DFT results

Ga₃P₂As (P3m1, trigonal), (0001) biaxial strain, ε = -2.25% / DFT-PBEsol / lowest optical phonon at the zone centre (negative if imaginary): 60.66 cm⁻¹ / mean lattice thermal conductivity at 300 K: 40.53 W/(m K) / lattice thermal conductivity across the c axis at 300 K: 44.05 W/(m K) / lattice thermal conductivity along the c axis at 300 K: 33.49 W/(m K) / mean lattice thermal conductivity at 300 K with a single isotope of each element: 41.99 W/(m K)
monoclinic ZnMoO₄, (100) biaxial strain, ε = -4.5% / TASK / calculated band gap: 2.9 eV; vs measured: unstrained ZnMoO4 (P2/c): band gap 3.17 eV (powder, diffuse reflectance)
Au₂MnGeSe₄ (I4̄2m, tetragonal) / PBEsol+DMFT / largest lasting moment of a d shell in the paramagnet: 4.467 μB / largest instantaneous moment of a d shell: 4.512 μB
Sc₂TiIr₃ (P2/m, monoclinic) / rev-vdW-DF2 / density of states within about 0.4 eV of the Fermi level: 0.593 states/eV per atom
In₃Al₂N₅ (I4̄m2, tetragonal) / DFT-PBEsol / volume: 13 Å³ per atom
paramelaconite (Cu₄O₃) / DFT-PBEsol (remark: doubtful; without LO-TO splitting) / highest zone-center phonon: 653 cm⁻¹; vs measured: Cu4O3 (I41/amd): highest zone-centre phonon 651 cm⁻¹ (film, micro-Raman)
Pd₅ZnAs (P4/mmm, tetragonal) / vdW-DF3-opt1 / calculated band gap: 0.0 eV
RbLaAu₂Br₆ (R3, rhombohedral), in the RbLaIn₂Br₆ lattice / DFT-PBEsol / mean electronic relative permittivity: 3.516 / long-wavelength refractive index (mean over directions): 1.875 / birefringence (extraordinary less ordinary index): -0.142